In3Pt2TiSc2 (Amm2) / r2SCAN / unscreened plasma energy of the conduction electrons 3.77 eV / minimum principal-axis bare plasma energy ħω_p,min 2.38 eV / lowest plasmon energy 12.74 eV / plasmonic quality factor −ε_1/ε_2 at 633 nm 0.12 / absorptance averaged over the solar spectrum in the opaque limit 40 % / light transmittance τ_v of a 10 nm layer 20 %
Nb4Sr3BaO12 (P4/mmm) / r2SCAN / Ba 5d contribution to N(E_F) in states per eV per Ba atom 0.054 / Sr 4d contribution to N(E_F) in states per eV per Sr atom 0.045 / Nb 4d contribution to N(E_F) in states per eV per Nb atom 1.00 / O 2p contribution to N(E_F) in states per eV per O atom 0.055
C10H10BrNO3S (P-1) / r²SCAN with spin–orbit coupling / VB spin splitting 0.00 meV / valence-band spin-splitting coefficient α 0.00 eV Å / spin-splitting energy ΔE (CB) 0.00 meV / spin-splitting coefficient α_CB 0.00 eV Å
CdAs2 (cadmium diarsenide) (Pna2_1) / r²SCAN+rVV10 / ΔE_f -0.1 eV/atom; vs experiment: CdAs2 (I4122): formation enthalpy -23.4 kJ/mol (by electromotive force measurements)
Pd6DyNaO8 (Pm-3) / HSE06 (remark: 4f levels left out) / calculated minimum direct band gap 0.47 eV
Zn2BaF7 (Cmmm) / r2SCAN / Zn atomic magnetic moment μ(Zn) 0.14 Bohr magnetons
VTa2CeO8 (C2/m) / r²SCAN+U / distance to the convex hull 145 meV per atom / ρ_calc 7.37 g/cm^3
NiCo3As4 (Pm) / r2SCAN / C46 -0.6 GPa
Co2Y5Te2 (Cmcm) / r²SCAN+rVV10 / Te 5p orbital occupancy per atom 4.5 / occupied Te 5p band center relative to the Fermi level -4.18 eV
LaCo5P2 (Immm) / r2SCAN / interband contribution to ε_2 at 0.5 eV 59 / interband contribution to ε_2 at 0.75 eV 51 / interband contribution to ε_2 at 1 eV 44 / interband contribution to ε_2 at 1.25 eV 38 / interband contribution to ε_2 at 1.5 eV 30 / interband contribution to ε_2 at 2 eV 20
Cr3Mo2B2 (C2/m) / r2SCAN / ΔE_f -0.2 eV/atom
AuLuBa2O6 (Fm-3m) / HSE06 / calculated electronic band gap 3.1 eV
TlBaPuCl6 (Cc) / r²SCAN+U / Pu 5f orbital occupancy per atom 5.2 / mean energy of the filled plutonium 5f states measured from the valence band edge -0.61 eV / Cl 3p orbital occupancy per atom 5.5 / mean energy of the filled chlorine 3p states measured from the valence band edge -2.69 eV
Cs3BeF5 (I4/mcm) / r2SCAN / electric field gradient V_zz at Be 0.00 ×10²¹ V/m²
ZnPu2Si3 (Fmmm) / r2SCAN / magnitude of the spin contribution to the plutonium magnetic moment in the presence of SOC 4.73 Bohr magnetons
NbGd2KO6 (C2/m) / HSE06 / calculated minimum direct band gap 5.35 eV
MnAgK2Br6 (P2_1/c) / HSE06 / maximum absolute site-projected moment within Mn spheres 4.31 Bohr magnetons / maximum absolute site-projected moment within Ag spheres 0.16 Bohr magnetons
Al3Ni4Mg (P4/mmm) / r2SCAN / unscreened plasma energy of the conduction electrons 6.00 eV / minimum principal-axis bare plasma energy ħω_p,min 4.74 eV / lowest plasmon energy 17.31 eV / plasmonic quality factor −ε_1/ε_2 at 633 nm 0.15 / absorptance averaged over the solar spectrum in the opaque limit 37 % / light transmittance τ_v of a 10 nm layer 40 %
Pd4Zr3 (R-3) / r2SCAN / incompressibility 156 GPa
PuPbTl2Cl8 (P2/m) / r²SCAN+rVV10 / ΔE_f -1.6 eV/atom
CrSiO3 (C2/c) / r²SCAN+U / splitting between the top valence band and the next same-spin band 0.90 eV
Ba3Al2Ge2 (Immm) / r2SCAN / incompressibility 36 GPa
GaCo2Ti3 (P4/mmm) / r2SCAN / unscreened plasma energy of the conduction electrons 2.67 eV / minimum principal-axis bare plasma energy ħω_p,min 2.47 eV / lowest plasmon energy 15.58 eV / absorptance averaged over the solar spectrum in the opaque limit 47 % / light transmittance τ_v of a 10 nm layer 20 % / width of the hyperbolic region 0.00 eV
CuPt2Mg8 (C2/m) / r2SCAN / total DOS at the Fermi energy calculated with SOC 0.35 per eV per atom / spin-orbit-corrected cohesive energy E_coh 2.95 eV/atom